Computed values

Compound  Space group  Case  Method  Calculated band-gap energy [eV]  experimental value
Nb2TiHf3N6  P-3m1, trigonal  -  WC  0.00  -
Al2PAs  R3m, rhombohedral  -  GW (G0W0 from PBE)  2.06  -
CrN  I4/mmm  -  SCAN  0.00  -
Al3PAs2  P3m1, trigonal  shear strain of +4.5% between the [11-20] and [0001] directions  HSE06+D3(BJ)  1.87  -
Ga2In2SSe3  P3m1, trigonal  under biaxial strain of -2% in the (0001) plane  DFT-HSE06  1.79  -
SnGe3SSe3  Pm, monoclinic  uniaxially strained by +3.6% along [010]  HSE06@PBE  1.25  -
NiHI  P63/mmc, hexagonal  uniaxially strained by +0.75% along [0001]  DFT-PBE  0.00  -
Al2AsSb  P-4m2, tetragonal  -  DFT-PBEsol  0.64  -
GaIn2P3  Imm2, orthorhombic  -  HSEsol  1.37  -
Cr3PtN  Pm-3m  -  DFT-PBE  0.00  -
Na2GeSnO4  P-6m2, hexagonal  -  DFT-PBEsol  0.00  -
Sn2SiGeO8  Imm2, orthorhombic  -  LAK  2.71  -
SrSnO3 (strontium stannate)  P4/mmm, tetragonal  lattice fixed to that of SrTiO3  GW (G0W0 from PBEsol)  5.30  SrSnO3 (Pnma): optical gap = 3.88 eV (298 K, direct allowed transition, undoped, UV-visible absorption)
TiAl  P-6m2  at 12 GPa  DFT-PBE  0.00  TiAl (phase not stated) at ambient pressure: band gap = 0 eV (metallic, no gap)
ZnMgSe2  Cm, monoclinic  -  LAK  3.04  -
C11b tungsten disilicide  -  under biaxial strain of -1.5% in the (100) plane  WC  0.00  WSi2 (hexagonal, P6222): band gap = 0.4 eV (film, from temperature dependence of resistivity, resistivity versus temperature)
Zn2MgSe3  P3m1, trigonal  -  PBE0  3.17  -
TiLa2ZnO6  R-3, rhombohedral  -  DFT-r2SCAN  3.71  TiLa2ZnO6 (P21/c): band gap = 3.9 eV (powder, diffuse reflectance)
Ag6ZnSn  Pmm2  at 10 GPa  PBEsol+SOC  0.00  -
Ge4S2TeSe  Pm  -  GW (G0W0 from PBEsol)  1.05  -
HgCdS2  P-4m2, tetragonal  -  GW (G0W0 from PBE)  0.72  -
corundum-type In2O3  R-3c  -  DFT-PBE  1.19  band gap = 3.0 eV (corundum type, approximate)
Nb2CaSr3O9  P-3m1, trigonal  -  DFT-PBE  2.96  -
AlIn3O6  Cm, monoclinic  -  HSE06@PBE  2.86  -
wurtzite indium phosphide  -  under biaxial strain of -2% in the (11-20) plane  PBE+D3  0.80  InP (P63mc): band gap = 1.42 eV (nanostructure, 300 K, photoluminescence)
Mn4Te3Se  R-3m, rhombohedral  uniaxially strained by -0.75% along [0001]  DFT-PBE  0.27  -
GaInTl2F6  Fm-3m, cubic  -  PBE0@PBE  3.52  -
BiLiTe2  R-3m, rhombohedral  -  HSE06@PBE  1.47  -
NaLiCl2  P4/mmm  -4.5% biaxial strain in the (001) plane  DFT-PBE  5.67  -
TiHf3N4  Pm-3m, cubic  -  WC  0.00  -
NiPSe3  R3  -1.5% biaxial strain in the (0001) plane  DFT (LDA)  0.33  unstrained NiPSe3 (C2/m): optical gap = 1.2 eV
wurtzite magnesium telluride  P63mc, hexagonal  wurtzite input cell  PBEsol+SOC  2.09  band gap = 3.49 eV (β, wurtzite, direct)